Q: What does PET-OMAD-S (machine-learned potential) give for ordered Ge0.25Si0.75 in P2/m (remark: without LO-TO splitting)?
A: The highest optical phonon frequency at Γ is 488 1/cm.
Measurements on Ge0.25Si0.75 (diamond-type random alloy, Fd-3m) find a highest zone-centre phonon of 502 cm⁻¹ (film, 300 K, Raman scattering).

Task: estimate the DFT (LDA) result for MoTiN2 in Pmm2 (remark: without LO-TO splitting).
Answer: highest optical phonon frequency at Γ 645 1/cm